First-principles data

LaAgCu (space group P-6m2) was studied in DFT-PBE, where its atomic volume equals 23.2 Å³/atom.
Within DFT-PBE, Al$_{4}$Zn (space group R-3m, No. 166) is found to have an atomic volume of 16.3 Å³/atom.
Within LAK, ordered Hf$_{0.5}$Zr$_{0.25}$Ti$_{0.25}$N (space group P2/m, No. 10) is found to have an atomic volume of 11.5 Å³/atom.
Within PET-OMat-S (machine-learned potential), Ge$_{3}$N$_{4}$ (space group I-43d, No. 220) (at 15 GPa) is found to have an atomic volume of 10.8 Å³/atom.
Within DFT-PBE, ordered In$_{0.5}$Ga$_{0.5}$P$_{0.5}$As$_{0.5}$ (space group P3m1, No. 156) (+2.25% uniaxial strain along [0001]) is found to have an atomic volume of 25.5 Å³/atom.
TiTaCo6 (space group P4/mmm) (+3% uniaxial strain along [100]) was studied in SevenNet-0 (machine-learned potential), where its atomic volume equals 11.9 Å³/atom.
Mo4As3P (space group C2) (+0.5% biaxial strain in the (100) plane) was studied in PET-OMat-S (machine-learned potential), where its atomic volume equals 16.0 Å³/atom.
Within PET-OMAD-S (machine-learned potential), Ag$_{6}$IrRh (space group P-6m2, No. 187) is found to have an atomic volume of 15.9 Å³/atom.
Within DFT-PBEsol, NbRh (space group P4/mmm) is found to have an atomic volume of 15.3 Å³/atom. When it is measured, the volume is 15.38 Å³/atom (diffraction).
Al$_{11}$RuTa$_{4}$ (space group C222, No. 21) was studied in DFT-PBE, where its atomic volume equals 15.8 Å³/atom.
Within DFT-PBEsol, CsHf$_{2}$LuO$_{6}$ (space group Pmm2, No. 25) is found to have an atomic volume of 14.7 Å³/atom.
Within DFT-r2SCAN, wurtzite InP (space group P63mc) is found to have an atomic volume of 25.7 Å³/atom. Experimentally, InP (F-43m) has a volume of 25.03 Å³/atom (diffraction).